Computed values

| crystal | space group | case | functional | calculated bandgap [eV] | measured |
|---|---|---|---|---|---|
| CuPt-ordered Ga2PAs | - | - | HSE06@PBE | 1.80 | Ga2PAs (alloy, F-43m): band gap 2.0 eV (300 K) |
| CsLi3S2 (cesium lithium sulfide) | P-3m1, #164 | (0001) biaxial strain, ε = +1% | DFT-LDA | 2.43 | - |
| GaAl3Sb2As2 | Pm, #6 | [010] axis strained by +2%, remaining dimensions unchanged | HSE06@PBE | 0.92 | - |
| cadmium sulfide | P6_3mc, #186 | 3 GPa | PBE0@PBE | 2.75 | CdS (wurtzite, zincblende) at ambient pressure: band gap 2.42 eV (300 K, direct) |